First-principles data

| compound | symmetry | system | theory | calculated band gap [eV] | experiment |
|---|---|---|---|---|---|
| VIr3 | Pm-3m | (111) surface, 6.6 Å film | DFT-r2SCAN | 0.00 | - |
| B3 AlAs(110) slab | - | 4.1 Å thick film | LAK | 2.41 | bulk AlAs (zinc blende, F-43m): band gap = 2.15 eV (300 K, indirect) |
| monoclinic Al2 Ga1 In1 P4 | Cm | - | HSE06@PBE | 1.99 | - |
| cubic Al1 Cu1 Ru1(110) slab | F-43m | 7.9 Å thick film | DFT-r2SCAN | 0.00 | - |
| matlockite-type BaFI(100) slab | P4/nmm | 4.6 Å thick film | DFT-PBEsol | 4.15 | - |
| MgZnTe2 | P3m1 | (11-20) surface, 8.8 Å film | HSE06@PBE | 3.07 | - |
| monoclinic Cd1 Ge1 I4 | Pm | - | DFT (LDA) | 1.75 | - |
| orthorhombic Al4 Au1 Cu1(110) slab | Cmme | 11.0 Å thick film | DFT (LDA) | 0.00 | - |
| rhombohedral C1 Sc2 Se1 | R3m | - | DFT-PBEsol | 0.71 | - |
| HfSn4S10 | C2/m | - | r2SCAN+rVV10 | 1.04 | - |
| rhombohedral Ge1 N2 Zn1 | R3m | - | DFT-HSE06 | 0.27 | Ge1 N2 Zn1 (orthorhombic, Pna21): band gap = 3.3 eV |
| trigonal Al1 Cu1 Ti1 | P3m1 | - | DFT-r2SCAN | 0.00 | - |
| YB6 | Pm-3m | (111) surface, 11.8 Å film | DFT-PBE | 0.00 | - |
| rhombohedral Mg1 O2 Pd1(10-10) slab | R-3m | 4.4 Å thick film | DFT-r2SCAN | 0.00 | - |
| monoclinic Ga2 S1 Se1 Te1 | Cc | - | PBE+D2 | 1.02 | - |
| rhombohedral Mg1 S1 Sn1 Te1(11-20) slab | R3m | 18.3 Å thick film | DFT-PBE | 0.47 | - |
| marcasite-type FeP2 | Pnnm | - | HSEsol | 1.62 | band gap = 0.37 eV |
| orthorhombic Hf1 Pd1 Si1(010) slab | Pnma | 5.8 Å thick film | DFT-HSE06 | 0.00 | - |
| beta-Ga2O3 | C2/m | (001) surface, 22.3 Å film | DFT-HSE06 | 3.02 | bulk Ga2O3 (β, C2/m): optical gap = 4.7 eV (single crystal, (001) face, UV transmission) |
| orthorhombic Mg3 S1 Se2 | Cmc2_1 | - | HSE06@PBE | 3.80 | - |
| Ga4TeSeS2 | - | sheet | DFT-PBEsol | 1.41 | - |
| CsCl-type CsI | Pm-3m | - | DFT-r2SCAN | 4.39 | band gap = 6.2 eV |
| orthorhombic Co1 Ge1 Pt1 Si1(010) slab | Pmc2_1 | 18.1 Å thick film | r2SCAN+rVV10 | 0.00 | - |
| alpha-quartz GeO2(0001) slab | - | 9.5 Å thick film | PBE+D3(BJ) | 3.33 | bulk GeO2 (hexagonal, quartz type, P3121): band gap = 6.6 eV |